First-principles data

When HgZnGa4S8 (C2) is calculated with PET-OMAD-S (machine-learned potential), the mean atomic volume is 21.0 Å³ per atom.
When alpha-elemental boron (R-3m) (-1.6% biaxial strain in the (10-10) plane) is calculated with PBEsol, the mean atomic volume is 7.0 Å³ per atom. Experiment gives unstrained B (R-3m) a volume of 7.32 Å³/atom (diffraction).
We ran PBE on ordered Mn3Sn0.5Ge0.5 (P4/mmm) (+1% uniaxial strain along [100]) (remark: not the ground state) and found that its mean atomic volume is 13.3 Å³ per atom.
We ran PET-OMat-S (machine-learned potential) on Ir3NiGe2Si2 (Pm) and found that its mean atomic volume is 14.8 Å³ per atom.
When Al3PAs2 (P3m1) is calculated with AM05, the mean atomic volume is 22.4 Å³ per atom.
We ran r2SCAN on marcasite-type OsP2 (Pnnm) and found that its mean atomic volume is 14.8 Å³ per atom. When OsP2 (Pnnm) is measured, the volume is 14.45 Å³/atom (120 K, diffraction).
When HfMo2IrO8 (C2/m) is calculated with PBE, the mean atomic volume is 11.7 Å³ per atom.
When Er3Ni6Si2 (Im-3m) is calculated with PBE, the mean atomic volume is 15.0 Å³ per atom.
When ordered Ge0.9375Si0.0625 (P3m1) (-1.2% biaxial strain in the (0001) plane) is calculated with PET-OMAD-S (machine-learned potential), the mean atomic volume is 22.2 Å³ per atom.
We ran PBE on YScIn2N4 (Cm) and found that its mean atomic volume is 13.1 Å³ per atom.
When C15 MgCu2 (-1.5% biaxial strain in the (111) plane) is calculated with PBEsol, the mean atomic volume is 13.7 Å³ per atom. When unstrained MgCu2 (Fd-3m) is measured, the volume is 14.42 Å³/atom (diffraction).
When cubic germanium monotelluride (Fm-3m) is calculated with r2SCAN, the mean atomic volume is 26.6 Å³ per atom. In experiments on it, the volume is 26.81 Å³/atom (diffraction).
We ran PET-MAD-S 1.6 (machine-learned potential) on MgCdGeSiO6 (R3) and found that its mean atomic volume is 10.0 Å³ per atom.
We ran r2SCAN+SOC on In2AlAsSb2 (Pm) (+1% biaxial strain in the (010) plane) and found that its mean atomic volume is 31.3 Å³ per atom.
We ran PBEsol on ZnNi3O4 (R-3m) (-1% biaxial strain in the (0001) plane) and found that its mean atomic volume is 8.9 Å³ per atom.
When ordered Hf0.75Ti0.25N (R-3m) (+0.8% biaxial strain in the (10-10) plane) is calculated with PBEsol, the mean atomic volume is 11.1 Å³ per atom.
When BaCo2F8 (I4/mmm) is calculated with PBE+U, the mean atomic volume is 25.3 Å³ per atom.
We ran PET-OMat-S (machine-learned potential) on ordered CeTe0.5S0.5 (P4/mmm) (-0.5% biaxial strain in the (100) plane) and found that its mean atomic volume is 28.2 Å³ per atom.
When Li2FeRh2C2 (Pbam) is calculated with PBE, the mean atomic volume is 9.9 Å³ per atom.
We ran MACE-MPA-0 (machine-learned potential) on PdAuSn4Sb4 (C222) and found that its mean atomic volume is 26.2 Å³ per atom.
When Ge2HfZrO6 (R3m) is calculated with AM05, the mean atomic volume is 14.1 Å³ per atom.
When PbGeO2 (P4/nmm) is calculated with rev-vdW-DF2, the mean atomic volume is 17.6 Å³ per atom.
When Na6Ti2MnF18 (P-3m1) is calculated with PBE+U, the mean atomic volume is 14.1 Å³ per atom.
When Ti3Hf2Nb3Si8 (Pmm2) is calculated with PET-OMat-S (machine-learned potential), the mean atomic volume is 16.1 Å³ per atom.
When monoclinic barium bismuth oxide (C2/m) is calculated with r2SCAN, the mean atomic volume is 16.6 Å³ per atom. In experiments on it, the volume is 16.35 Å³/atom (diffraction).
We ran LDA on hcp thulium (P6_3/mmc) (-1.5% biaxial strain in the (0001) plane) and found that its mean atomic volume is 27.4 Å³ per atom. In experiments on unstrained Tm (P63/mmc), the volume is 30.10 Å³/atom (diffraction).
We ran r2SCAN on AgBi2 (P6/mmm) and found that its mean atomic volume is 28.3 Å³ per atom.
When PbMgSeTe (R3m) is calculated with vdW-DF, the mean atomic volume is 30.2 Å³ per atom.
We ran r2SCAN on dilithium trisulfide (Cmc2_1) and found that its mean atomic volume is 18.9 Å³ per atom.
We ran MACE-MPA-0 (machine-learned potential) on ordered InAs0.5Sb0.5 (R3m) (+1% uniaxial strain along [1-100]) and found that its mean atomic volume is 33.0 Å³ per atom.
When WMo2 (P-3m1) is calculated with LDA, the mean atomic volume is 15.2 Å³ per atom.
When cubic stannic oxide (Pa-3) is calculated with PET-OMAD-S (machine-learned potential), the mean atomic volume is 11.1 Å³ per atom. In experiments on SnO2 (P42/mnm), the volume is 11.91 Å³/atom (diffraction).